{"compound": "hexagonal CsMgCl3", "space_group": "P63/mmc", "system": "-0.5% biaxial strain in the (0001) plane", "method": "GGA-PBE", "remark": "without LO-TO splitting", "highest Γ-point phonon frequency [cm-1]": 362}
{"compound": "CsCl-type CoSi", "space_group": "Pm-3m, cubic", "method": "GGA-PBE", "remark": "without LO-TO splitting", "highest Γ-point phonon frequency [cm-1]": 265, "experiment": "CoSi (B20 cubic, P213): highest zone-centre phonon 423.4 cm⁻¹ (single crystal, 40 K, inelastic neutron scattering)"}
{"compound": "InTe", "space_group": "P-6m2, hexagonal", "method": "DFT-LDA", "remark": "without LO-TO splitting", "highest Γ-point phonon frequency [cm-1]": 214}
{"compound": "Al3C2F", "space_group": "P-4m2", "method": "PET-OMat-S (machine-learned potential)", "remark": "without LO-TO splitting", "highest Γ-point phonon frequency [cm-1]": 588}
{"compound": "ordered Si0.5Ge0.25Sn0.25", "space_group": "P3m1, trigonal", "system": "+2% biaxial strain in the (0001) plane", "method": "GGA-PBE", "remark": "without LO-TO splitting", "highest Γ-point phonon frequency [cm-1]": 361}
{"compound": "α-quartz SiO2", "space_group": "P3221", "system": "+2% biaxial strain in the (0001) plane, other dimensions held", "method": "non-SCC DFTB (tight binding)", "remark": "without LO-TO splitting", "highest Γ-point phonon frequency [cm-1]": 1188, "experiment": "unstrained SiO2 (P3221): highest zone-centre phonon 1157 cm⁻¹ (1.5 K, infrared reflectivity fit)"}
{"compound": "PbLiGe", "space_group": "P63/mmc, hexagonal", "method": "GGA-PBEsol", "remark": "without LO-TO splitting", "highest Γ-point phonon frequency [cm-1]": 291}
{"compound": "HfSSe", "space_group": "P3m1", "system": "-4.5% uniaxial strain along [0001], other dimensions held", "method": "MACE-MPA-0+D3(BJ) (machine-learned potential)", "remark": "without LO-TO splitting", "highest Γ-point phonon frequency [cm-1]": 315}
{"compound": "LuYCe2O6", "space_group": "Pm, monoclinic", "method": "MACE-MPA-0 (machine-learned potential)", "remark": "without LO-TO splitting", "highest Γ-point phonon frequency [cm-1]": 503}
{"compound": "rutile SnO2", "space_group": "P42/mnm", "system": "at 4.5 GPa", "method": "PET-MAD-S 1.6 (machine-learned potential)", "remark": "without LO-TO splitting", "highest Γ-point phonon frequency [cm-1]": 786, "experiment": "SnO2 (rutile, P42/mnm) at ambient pressure: highest zone-centre phonon 777 cm⁻¹ (single crystal, B2g mode)"}
{"compound": "Zn2SnSeTe2", "space_group": "Cm, monoclinic", "method": "MACE-MPA-0 (machine-learned potential)", "remark": "without LO-TO splitting", "highest Γ-point phonon frequency [cm-1]": 182}
{"compound": "SnBi2PbO6", "space_group": "R3, rhombohedral", "method": "DFT-LDA", "remark": "without LO-TO splitting", "highest Γ-point phonon frequency [cm-1]": 562}
{"compound": "AgGaB4C4", "space_group": "P2/m", "method": "PET-MAD-S 1.6 (machine-learned potential)", "remark": "without LO-TO splitting", "highest Γ-point phonon frequency [cm-1]": 1133}
{"compound": "IrIn", "space_group": "Pm-3m", "system": "+1% biaxial strain in the (001) plane", "method": "GGA-PBE", "remark": "without LO-TO splitting", "highest Γ-point phonon frequency [cm-1]": 154}
{"compound": "SnRh", "space_group": "P63/mmc, hexagonal", "method": "PET-OMat-S (machine-learned potential)", "remark": "without LO-TO splitting", "highest Γ-point phonon frequency [cm-1]": 189}
{"compound": "InBN2", "space_group": "P3m1, trigonal", "method": "GGA-PBEsol", "remark": "without LO-TO splitting", "highest Γ-point phonon frequency [cm-1]": 1136}